Simulation summary

Q: What does PET-OMAD-S (machine-learned potential) give for K₃TaSe₄ (I-42m)?
A: The average volume per atom is 40.3 Å^3/atom.

Q: What does DFT-PBEsol give for LaCuPO (R-3m)?
A: The average volume per atom is 17.1 Å^3/atom.

Task: estimate the HSEsol result for half-Heusler TiNiGe.
Answer: average volume per atom 14.3 Å^3/atom

Task: estimate the r2SCAN-L result for Mg3PN3 (P63/mmc) (at 1.5 GPa).
Answer: average volume per atom 12.7 Å^3/atom

Q: What does rev-vdW-DF2 give for B1 MgTe?
A: The average volume per atom is 26.4 Å^3/atom.
When MgTe (P63mc) is measured, the volume is 33.00 Å³/atom (diffraction).

Q: What does SCAN give for PtNi₃Si₂ (P-6m2) (under 1.5 GPa pressure)?
A: The average volume per atom is 11.5 Å^3/atom.

Task: estimate the PET-OMat-S+D3(BJ) (machine-learned potential) result for SiI₃F (Pnma) (under 4.5 GPa pressure).
Answer: average volume per atom 28.7 Å^3/atom

Task: estimate the DFT (r2SCAN) result for monoclinic NbTe₂ ((010)-plane biaxial strain: +1.5%).
Answer: average volume per atom 28.2 Å^3/atom
In experiments on unstrained NbTe2 (C2/m), the volume is 26.20 Å³/atom (diffraction).